Calculations on Na3SbS4 (space group I-43m, #217) (ε_[111] = -1%, uniaxial) with GGA-PBEsol yield a mean atomic volume of 22 Å^3/atom. When unstrained Na3SbS4 (P-421c) is measured, the volume is 23.39 Å³/atom (diffraction).
Calculations on MnCo2Ni (space group Pmma) with PET-OMat-S (machine-learned potential) yield a mean atomic volume of 11 Å^3/atom.
Calculations on Co (space group Fm-3m) with r²SCAN yield a mean atomic volume of 11 Å^3/atom. In experiments on it, the volume is 11.13 Å³/atom (291 K, diffraction).
With rev-vdW-DF2, we obtain for MoCrN3F3 (space group Cm, #8) a mean atomic volume of 15 Å^3/atom.
With GGA-PBE, we obtain for Cs4ZnCl6 (space group Im-3m) a mean atomic volume of 44 Å^3/atom.
With GGA-PBEsol, we obtain for ScInN2 (space group R-3m) (+1% biaxial strain in the (0001) plane) a mean atomic volume of 12 Å^3/atom.
With LDA, we obtain for AlGaInSb3 (space group P3m1, #156) a mean atomic volume of 30 Å^3/atom.
With GGA-PBE, we obtain for perovskite TaKO3 (biaxial ε∥ = -2%, (001) plane) a mean atomic volume of 13 Å^3/atom. In experiments on unstrained TaKO3 (Pm-3m), the volume is 12.69 Å³/atom (298 K, diffraction).